{"compound": "Rb2Pd3S4", "space_group": "Fmmm", "method": "r²SCANh", "calculated direct gap E_g^dir [eV]": 2.16, "calculated band gap including spin-orbit coupling [eV]": 2.04, "density ρ [g/cm^3]": 4.58, "energy above the convex hull of competing phases [meV atom⁻¹]": -72}
{"compound": "Ti2Co3Si(11-20) surface", "space_group": "P6_3/mmc, No. 194", "method": "DFT (r2SCAN)", "E_surf [J m⁻²]": 2.65}
{"compound": "NaTlCaLu4O8", "space_group": "P2/c, No. 13", "method": "DFT (r2SCAN)", "density ρ [g/cm^3]": 7.79, "energy above the convex hull of competing phases [meV atom⁻¹]": 84, "atomisation energy per atom [eV per atom]": 6.18}
{"compound": "Mg2CoGa2", "space_group": "I4/mmm", "system": "(107) surface", "method": "DFT (r2SCAN)", "E_surf [J m⁻²]": 0.82}
{"compound": "cupric tungstate (CuWO4)", "space_group": "Cmmm, No. 65", "method": "r²SCAN+U", "ΔE_f [eV per atom]": -1.66, "experiment": "CuWO4 (P-1): formation enthalpy = -1105 kJ/mol (298 K)"}
{"compound": "Ca9Si4O16(O2)", "space_group": "P21/c", "method": "hybrid DFT (HSE06)", "cell volume per atom [Å³ per atom]": 14.3}
{"compound": "ordered In0.25Ga0.75Te", "space_group": "R3m, No. 160", "method": "r²SCAN+rVV10", "bulk modulus B_0 [GPa]": 25}
{"compound": "BaPbScTaO6(01-15) surface", "space_group": "R3m, No. 160", "method": "DFT (r2SCAN)", "E_surf [J m⁻²]": 1.18}
{"compound": "HgZn6O7", "space_group": "R3, No. 146", "method": "r²SCAN+rVV10", "density ρ [g/cm^3]": 6.78, "energy above the convex hull of competing phases [meV atom⁻¹]": 43, "atomisation energy per atom [eV per atom]": 3.65}
{"compound": "scheelite-type BaMoO4", "space_group": "I41/a", "method": "DFT (r2SCAN)", "density ρ [g/cm^3]": 4.91, "energy above the convex hull of competing phases [meV atom⁻¹]": -116, "atomisation energy per atom [eV per atom]": 5.93, "experiment": "density = 4.87 g/cm³ (scheelite, X-ray density, X-ray diffraction)"}
{"compound": "AgBi2TaO4(TeO3)2", "space_group": "P-1", "method": "hybrid DFT (HSE06)", "calculated band gap including spin-orbit coupling [eV]": 3.24, "energy above the convex hull of competing phases [meV atom⁻¹]": 69}
{"compound": "PbSn7Te8", "space_group": "Pmmm, No. 47", "method": "r²SCAN+rVV10", "bulk modulus B_0 [GPa]": 46}
{"compound": "BaSr2SiO5", "space_group": "I4/mcm, No. 140", "method": "an estimate of Ce³⁺'s light (r²SCAN+U ΔSCF and a learned potential's force constants)", "estimated Stokes shift for trivalent cerium [eV]": 0.43, "predicted full width at half maximum of each of the two Ce³⁺ emission sub-bands at 300 K [meV]": 266}
{"compound": "Ba4Ir6O19", "space_group": "I23, No. 197", "method": "hybrid DFT (HSE06)", "calculated VBM–CBM gap [eV]": 0.70}
{"compound": "Ca3Al2Hf2SiO12", "space_group": "I4_122, No. 98", "method": "DFT (r2SCAN)", "density ρ [g/cm^3]": 5.20, "energy above the convex hull of competing phases [meV atom⁻¹]": -19, "atomisation energy per atom [eV per atom]": 6.75}
{"compound": "Cu8HfTa7O24", "space_group": "P2", "system": "neutral O vacancy, O-rich", "method": "DFT (r2SCAN)", "formation enthalpy [eV]": 3.45}
{"compound": "KNaLi4Sb2", "space_group": "R-3m", "system": "(01-18) surface", "method": "r²SCAN+rVV10", "E_surf [J m⁻²]": 0.49}
{"compound": "Cs2NaYBr6", "space_group": "I4/m", "method": "r²SCAN+U, at the excited state's structure", "energy gap from the Ce³⁺ 5d level up to the bottom of the conduction band [eV]": 1.05}
{"compound": "CsBa2TcO6", "space_group": "P2_1/c, No. 14", "method": "DFT (r2SCAN)", "shear modulus of elasticity [GPa]": 25, "Young modulus [GPa]": 66}
{"compound": "Sc8InSe6S6", "space_group": "Pm, No. 6", "method": "DFT (r2SCAN)", "total magnetic moment per atom [μB/atom]": 0.00}
{"compound": "La6Rh5", "space_group": "Amm2, No. 38", "method": "DFT (r2SCAN)", "ΔE_f [eV per atom]": -0.72}
{"compound": "CaSc2O", "space_group": "P4/nmm", "method": "DFT (r2SCAN)", "density ρ [g/cm^3]": 3.11, "energy above the convex hull of competing phases [meV atom⁻¹]": 94, "atomisation energy per atom [eV per atom]": 4.77, "N(E_F) [per eV per atom]": 0.46}
{"compound": "TiTaC", "space_group": "P-1, No. 2", "method": "DFT (r2SCAN)", "cell volume per atom [Å³ per atom]": 13.5}
{"compound": "Y2Zr4O11", "space_group": "Cm, No. 8", "method": "DFT (r2SCAN)", "density ρ [g/cm^3]": 5.75, "energy above the convex hull of competing phases [meV atom⁻¹]": -9, "atomisation energy per atom [eV per atom]": 7.47, "experiment": "Zr0.8Y0.4O2.2 (alloy, cubic, Fm-3m): density = 5.75 g/cm³ (single crystal, 298 K)"}
{"compound": "BaIrZn2(001) surface", "space_group": "Cmcm, No. 63", "method": "DFT (r2SCAN)", "E_surf [J m⁻²]": 0.73}
{"compound": "BaCu2Ga(10-17) surface", "space_group": "R-3m, No. 166", "method": "DFT (PBEsol)", "work function [eV]": 2.82}
{"compound": "Ba7I2F12", "space_group": "P-6", "method": "DD-r²SCANH with spin-orbit coupling", "DD-r2SCANH minimum direct gap minus fundamental gap [eV]": 0.00}
{"compound": "KAlTaO3F3", "space_group": "I2_12_12_1, No. 24", "method": "DFT (r2SCAN)", "ΔE_f [eV per atom]": -3.35}
{"compound": "Sc5Pd4Pt5ZnSn4", "space_group": "R3m", "system": "(0001) surface", "method": "DFT (r2SCAN)", "E_surf [J m⁻²]": 1.23}
{"compound": "Mg3Mn(BF4)8", "space_group": "C2/m, No. 12", "method": "r²SCAN+rVV10", "Young modulus [GPa]": 50}
{"compound": "Ta2Al2GeSi", "space_group": "Amm2", "system": "(001) surface", "method": "DFT (r2SCAN)", "E_surf [J m⁻²]": 1.43}
{"compound": "NiPdAlGe2", "space_group": "P3m1, No. 156", "method": "DFT (r2SCAN)", "ΔE_f [eV per atom]": -0.23}